Calculated properties

CsRbNaAlH6 in F-43m, No. 216, (001) biaxial strain, ε = +0.5%
functional: AM05
volume: 15.1 Å³/atom

TaSi4C4Sn in P3m1, No. 156
functional: DFT-PBEsol
volume: 12.8 Å³/atom

Au2Cu2SnSb in I4mm, No. 107, (001) biaxial strain, ε = +2%
functional: DFT (r2SCAN)
volume: 18.8 Å³/atom

K4AuHCl2 in P2/m, No. 10
functional: DFT (r2SCAN)
volume: 31.3 Å³/atom

MoVS2Se2 in P3m1, No. 156, at p = 4 GPa
functional: HSE06+D3(BJ)
volume: 16.6 Å³/atom

Nb4TaC2N3 in P-6m2, No. 187
functional: r²SCAN+SOC
volume: 11.1 Å³/atom

ScGe2 in Cmcm
functional: hybrid DFT (HSE06)
volume: 18.3 Å³/atom

Hf3ScTi4As4 in I4mm, No. 107
functional: DFT (r2SCAN)
volume: 17.3 Å³/atom

Zn3CdHg2Se4Te2 in Cm, No. 8
functional: MACE-MPA-0 (machine-learned potential)
volume: 29.1 Å³/atom

tetradymite-type Sb2SeTe2 in R-3m, No. 166, at p = 3 GPa
functional: rVV10
volume: 30.2 Å³/atom
measured: Sb2SeTe2 (R-3m) at ambient pressure: volume 30.32 Å³/atom (302 K, diffraction)

RbCsAg3AuP2 in Cm, No. 8
functional: r²SCAN+SOC
volume: 32.2 Å³/atom

RhPtZnGa in Pmmm, No. 47
functional: r²SCAN+D3(BJ)-ATM
volume: 13.8 Å³/atom

Rb2KTlCl4 in P2/m
functional: N12
volume: 34.2 Å³/atom

InAlPb2 in P4/mmm, No. 123
functional: r²SCAN-L
volume: 27.6 Å³/atom

InGaS2Se in Cm, No. 8
functional: hybrid DFT (HSE06)
volume: 25.6 Å³/atom

Cs2SrMnI2Br4 in I4/mmm, No. 139
functional: HSEsol
volume: 38.1 Å³/atom

InSiTe3 in P-31m, No. 162
functional: vdW-DF2
volume: 35.9 Å³/atom

ScSb2Se2S2Br in C2/m, No. 12, [010] axis strained uniaxially by -2%
functional: r²SCAN+D3(BJ)
volume: 24.9 Å³/atom

InGa2BP4 in R3m, No. 160, (0001) biaxial strain, ε = +1%
functional: hybrid DFT (HSE06)
volume: 19.7 Å³/atom

InAlGa2TeSe3 in Cm, No. 8
functional: PET-MAD-S 1.6+D3(BJ) (machine-learned potential)
volume: 27.4 Å³/atom

LuMo5 in P4/mmm, No. 123
functional: hybrid DFT (HSE06)
volume: 16.8 Å³/atom

VTa3CN3 in P3m1, No. 156
functional: vdW-DF2
volume: 11.2 Å³/atom

HfMoGa in Imma
functional: PET-MAD-S 1.6 (machine-learned potential)
volume: 17.3 Å³/atom

CsPbBr3 in Cmcm, No. 63
functional: r²SCAN+SOC
volume: 38.8 Å³/atom
measured: CsPbBr3 (Pnma): volume 39.66 Å³/atom (293 K, diffraction)

ScZrGa in P4/nmm
functional: optB86b-vdW
volume: 20.2 Å³/atom

CaTl2Br4 in C2/m, No. 12
functional: DFT (r2SCAN)
volume: 34.7 Å³/atom

NiAu3In2 in P-3m1, No. 164
functional: DFT (LDA)
volume: 16.7 Å³/atom

Hf2TiSSe5 in Cm, No. 8
functional: SCAN+rVV10
volume: 23.7 Å³/atom

Ti4InSnC2 in P-6m2, No. 187
functional: DFT (r2SCAN)
volume: 14.9 Å³/atom

KAuC2 in P4_2/mmc, No. 131
functional: DFT (r2SCAN)
volume: 24.7 Å³/atom

Nb3As in Pm-3n, No. 223
functional: DFT-PBEsol
volume: 16.4 Å³/atom
measured: Nb3As (P42/n): volume 17.22 Å³/atom (diffraction)

K2PbTiTe4 in P2/m, No. 10
functional: DFT (r2SCAN)
volume: 34.2 Å³/atom